LuYAl2O6 (space group P-3m1)
functional: MACE-MPA-0+D3(BJ) (machine-learned potential)
arithmetic mean of the Voigt and Reuss shear moduli: 86.02 GPa
aggregate Young's modulus Y (VRH): 222.2 GPa
second-order elastic constant C11: 246.0 GPa
second-order elastic constant C12: 121.2 GPa
second-order elastic constant C13: 148.4 GPa
second-order elastic constant C33: 285.9 GPa

Ga3InN4 (space group Pm-3m)
functional: PET-MAD-S 1.6 (machine-learned potential)
arithmetic mean of the Voigt and Reuss shear moduli: 133.6 GPa
aggregate Young's modulus Y (VRH): 336.8 GPa
second-order elastic constant C11: 344.1 GPa
second-order elastic constant C12: 180.2 GPa
second-order elastic constant C44: 185.3 GPa

Cu₆InBi (space group Pmm2)
functional: PET-MAD-S 1.6 (machine-learned potential)
arithmetic mean of the Voigt and Reuss shear moduli: 31.64 GPa
aggregate Young's modulus Y (VRH): 85.60 GPa

lithium indium oxide (LiInO₂) (space group R3̄m)
functional: PBEsol
arithmetic mean of the Voigt and Reuss shear moduli: 48.45 GPa
aggregate Young's modulus Y (VRH): 125.5 GPa
second-order elastic constant C11: 239.5 GPa
second-order elastic constant C12: 83.96 GPa
second-order elastic constant C13: 42.48 GPa

MgCdGa₄O₈ (space group F4̄3m)
functional: LDA
arithmetic mean of the Voigt and Reuss shear moduli: 66.59 GPa
aggregate Young's modulus Y (VRH): 178.2 GPa
second-order elastic constant C11: 233.1 GPa
second-order elastic constant C12: 158.4 GPa
second-order elastic constant C44: 98.04 GPa

Li₂CeYSe₄ (space group C2/m)
functional: MACE-MPA-0 (machine-learned potential)
arithmetic mean of the Voigt and Reuss shear moduli: 15.79 GPa
aggregate Young's modulus Y (VRH): 40.07 GPa

ZrHfO₄ (space group I4̄m2)
functional: PBEsol
arithmetic mean of the Voigt and Reuss shear moduli: 43.66 GPa
aggregate Young's modulus Y (VRH): 121.7 GPa
second-order elastic constant C11: 356.1 GPa
second-order elastic constant C12: 107.6 GPa
second-order elastic constant C13: 145.9 GPa

WMoRu₆ (space group P6̄m2)
functional: PET-OMat-S (machine-learned potential)
arithmetic mean of the Voigt and Reuss shear moduli: 110.1 GPa
aggregate Young's modulus Y (VRH): 289.1 GPa
second-order elastic constant C11: 392.1 GPa
second-order elastic constant C12: 192.7 GPa
second-order elastic constant C13: 168.9 GPa
second-order elastic constant C33: 475.5 GPa

B1 cadmium sulfide
functional: PBE+D3(BJ)
arithmetic mean of the Voigt and Reuss shear moduli: 38.23 GPa
aggregate Young's modulus Y (VRH): 99.22 GPa
energy relative to wurtzite: 54.31 meV/atom
Hill-averaged Poisson ratio: 0.298
isotropic aggregate V_P: 4.684 km s⁻¹
v_t (polycrystal): 2.514 km s⁻¹
experimental value: CdS (P63mc): shear modulus 15 GPa, Young's modulus 45 GPa; CdS (hexagonal, P63mc): Poisson's ratio 0.38 (293 K, polycrystal average from single-crystal data); CdS (hexagonal, class 6mm, P63mc): transverse speed of sound 1800 m/s (piezoelectrically stiffened shear mode v4D); CdS (hexagonal, point group 6mm, P63mc): longitudinal speed of sound 4500 m/s, or 4.5 km/s (single crystal, extensional mode)

cubic CsPbCl3 (space group Pm-3m)
functional: PBEsol
arithmetic mean of the Voigt and Reuss shear moduli: 10.02 GPa
aggregate Young's modulus Y (VRH): 26.56 GPa
second-order elastic constant C11: 59.54 GPa
second-order elastic constant C12: 8.11 GPa
second-order elastic constant C44: 4.68 GPa
experimental value: shear modulus 5.67 GPa (cubic perovskite, 323 K, Hill average of single-crystal constants, pulse ultrasonic elastic constants), C44 5.04 GPa (by ultrasound)

copper thiophosphate (Cu₃PS₄) (space group Pm)
functional: PET-OMAD-S (machine-learned potential)
arithmetic mean of the Voigt and Reuss shear moduli: 25.13 GPa
aggregate Young's modulus Y (VRH): 68.35 GPa
Hill-averaged Poisson ratio: 0.360
isotropic aggregate V_P: 5.189 km s⁻¹
v_t (polycrystal): 2.429 km s⁻¹
Θ_D (elastic): 316.3 K

In₄AlSb₅ (space group Imm2)
functional: PBEsol
remark: doubtful
arithmetic mean of the Voigt and Reuss shear moduli: 20.52 GPa
aggregate Young's modulus Y (VRH): 53.17 GPa
Hill-averaged Poisson ratio: 0.296
empirically predicted hardness H_V: 3.098 GPa
isotropic aggregate V_P: 3.610 km s⁻¹
v_t (polycrystal): 1.945 km s⁻¹

HfTaSiGe (space group Pmn2₁)
functional: PET-OMat-S (machine-learned potential)
arithmetic mean of the Voigt and Reuss shear moduli: 57.23 GPa
aggregate Young's modulus Y (VRH): 150.8 GPa

TaW₄ (space group C2/m)
functional: PET-OMat-S (machine-learned potential)
arithmetic mean of the Voigt and Reuss shear moduli: 113.5 GPa
aggregate Young's modulus Y (VRH): 299.2 GPa
Hill-averaged Poisson ratio: 0.318
isotropic aggregate V_P: 4.800 km s⁻¹
v_t (polycrystal): 2.481 km s⁻¹
Θ_D (elastic): 324.8 K
experimental value: Ta0.20W0.80 (alloy, A2 (bcc), Im-3m): Debye temperature 354 K (calorimetric, low-temperature limit); Ta0.2W0.8 (alloy, Im-3m): Young's modulus 321 GPa (polycrystal, powder metallurgy, read from smoothed curve)

Ta₅C₂N₃ (space group R3̄m)
functional: PET-OMat-S (machine-learned potential)
arithmetic mean of the Voigt and Reuss shear moduli: 95.85 GPa
aggregate Young's modulus Y (VRH): 259.8 GPa
second-order elastic constant C11: 427.7 GPa
second-order elastic constant C12: 212.5 GPa
second-order elastic constant C13: 261.5 GPa
second-order elastic constant C33: 368.8 GPa

InAlO₃ (space group R32)
functional: MACE-MPA-0 (machine-learned potential)
arithmetic mean of the Voigt and Reuss shear moduli: 86.37 GPa
aggregate Young's modulus Y (VRH): 224.4 GPa
second-order elastic constant C11: 331.6 GPa
second-order elastic constant C12: 156.4 GPa
second-order elastic constant C13: 109.4 GPa
second-order elastic constant C33: 277.4 GPa

SnSi₅ (space group Imm2), keeping the GeSi₅ lattice
functional: LDA
arithmetic mean of the Voigt and Reuss shear moduli: 57.99 GPa
aggregate Young's modulus Y (VRH): 149.0 GPa

Cd₂ZnTe₃ (space group P3m1)
functional: r2SCAN
arithmetic mean of the Voigt and Reuss shear moduli: 16.78 GPa
aggregate Young's modulus Y (VRH): 44.52 GPa
second-order elastic constant C11: 67.48 GPa
second-order elastic constant C12: 30.39 GPa
second-order elastic constant C13: 27.85 GPa

nickel (Ni)
functional: EAM (force field)
arithmetic mean of the Voigt and Reuss shear moduli: 85.49 GPa
aggregate Young's modulus Y (VRH): 221.3 GPa
second-order elastic constant C11: 244.5 GPa
second-order elastic constant C12: 147.2 GPa
second-order elastic constant C44: 124.7 GPa
experimental value: shear modulus 77 GPa, Young's modulus 214 GPa (fcc), C11 248.1 GPa (fcc, 298 K), C12 147.3 GPa (cubic, single crystal, 298 K), C44 123 GPa (single crystal, mean of published measurements)

ScGa₂Al₃N₆ (space group Cm)
functional: MACE-MPA-0 (machine-learned potential)
arithmetic mean of the Voigt and Reuss shear moduli: 91.67 GPa
aggregate Young's modulus Y (VRH): 231.6 GPa

Hg2ZnTe3 (space group I-4m2)
functional: PET-MAD-S 1.6 (machine-learned potential)
arithmetic mean of the Voigt and Reuss shear moduli: 15.56 GPa
aggregate Young's modulus Y (VRH): 41.54 GPa
second-order elastic constant C11: 66.19 GPa
second-order elastic constant C12: 22.32 GPa
second-order elastic constant C13: 36.18 GPa
second-order elastic constant C33: 56.18 GPa

HfNbCSi (space group R3m)
functional: PET-MAD-S 1.6 (machine-learned potential)
arithmetic mean of the Voigt and Reuss shear moduli: 81.37 GPa
aggregate Young's modulus Y (VRH): 210.0 GPa
second-order elastic constant C11: 264.5 GPa
second-order elastic constant C12: 94.45 GPa
second-order elastic constant C13: 130.2 GPa
second-order elastic constant C33: 266.5 GPa

Ti₂NbPt (space group Fm3̄m)
functional: PET-OMat-S (machine-learned potential)
arithmetic mean of the Voigt and Reuss shear moduli: 62.52 GPa
aggregate Young's modulus Y (VRH): 166.7 GPa
second-order elastic constant C11: 273.2 GPa
second-order elastic constant C12: 113.5 GPa
second-order elastic constant C44: 53.06 GPa
Hill-averaged Poisson ratio: 0.333

Sn₂ZnSe₃ (space group P3̄m1)
functional: PET-OMAD-S (machine-learned potential)
arithmetic mean of the Voigt and Reuss shear moduli: 20.70 GPa
aggregate Young's modulus Y (VRH): 55.45 GPa
second-order elastic constant C11: 74.42 GPa
second-order elastic constant C12: 43.47 GPa
second-order elastic constant C13: 47.30 GPa
second-order elastic constant C33: 99.33 GPa

MoNbSi₂ (space group R3̄m)
functional: PET-OMat-S (machine-learned potential)
arithmetic mean of the Voigt and Reuss shear moduli: 39.66 GPa
aggregate Young's modulus Y (VRH): 108.8 GPa
second-order elastic constant C11: 202.0 GPa
second-order elastic constant C12: 102.9 GPa
second-order elastic constant C13: 132.4 GPa
second-order elastic constant C33: 143.2 GPa

MgCoO₃ (space group R3̄)
functional: SevenNet-0 (machine-learned potential)
arithmetic mean of the Voigt and Reuss shear moduli: 45.97 GPa
aggregate Young's modulus Y (VRH): 122.3 GPa
second-order elastic constant C11: 191.5 GPa
second-order elastic constant C12: 97.06 GPa
second-order elastic constant C13: 77.53 GPa
second-order elastic constant C33: 193.4 GPa

AlN (space group F-43m)
functional: optB88-vdW
arithmetic mean of the Voigt and Reuss shear moduli: 119.4 GPa
aggregate Young's modulus Y (VRH): 296.0 GPa
second-order elastic constant C11: 276.0 GPa
second-order elastic constant C12: 145.7 GPa
second-order elastic constant C44: 179.1 GPa
experimental value: AlN (P63mc): shear modulus 130.8 GPa, Young's modulus 308 GPa (ceramic, 298 K, dense)

Zn₂GaAl₃O₈ (space group Cm)
functional: MACE-MPA-0 (machine-learned potential)
arithmetic mean of the Voigt and Reuss shear moduli: 67.53 GPa
aggregate Young's modulus Y (VRH): 180.2 GPa

Ag₂I₃ (space group R3̄c)
functional: PET-OMAD-S (machine-learned potential)
arithmetic mean of the Voigt and Reuss shear moduli: 5.33 GPa
aggregate Young's modulus Y (VRH): 15.23 GPa
second-order elastic constant C11: 46.04 GPa
second-order elastic constant C12: 30.69 GPa
second-order elastic constant C13: 28.33 GPa
second-order elastic constant C33: 51.61 GPa

CoPtCu (space group P3m1)
functional: MACE-MPA-0 (machine-learned potential)
arithmetic mean of the Voigt and Reuss shear moduli: 73.45 GPa
aggregate Young's modulus Y (VRH): 194.5 GPa
second-order elastic constant C11: 319.2 GPa
second-order elastic constant C12: 137.9 GPa
second-order elastic constant C13: 109.8 GPa
second-order elastic constant C33: 305.7 GPa

Cu₂ZnHfO₄ (space group P3̄m1)
functional: MACE-MPA-0 (machine-learned potential)
arithmetic mean of the Voigt and Reuss shear moduli: 17.27 GPa
aggregate Young's modulus Y (VRH): 49.78 GPa
second-order elastic constant C11: 181.9 GPa
second-order elastic constant C12: 89.93 GPa
second-order elastic constant C13: 119.9 GPa
second-order elastic constant C33: 295.6 GPa

CdZnTe₂ (space group P4̄m2), keeping the HgZnTe₂ lattice
functional: PET-OMat-S (machine-learned potential)
arithmetic mean of the Voigt and Reuss shear moduli: 16.96 GPa
aggregate Young's modulus Y (VRH): 44.11 GPa
second-order elastic constant C11: 62.40 GPa
second-order elastic constant C12: 17.00 GPa
second-order elastic constant C13: 30.10 GPa
second-order elastic constant C33: 51.71 GPa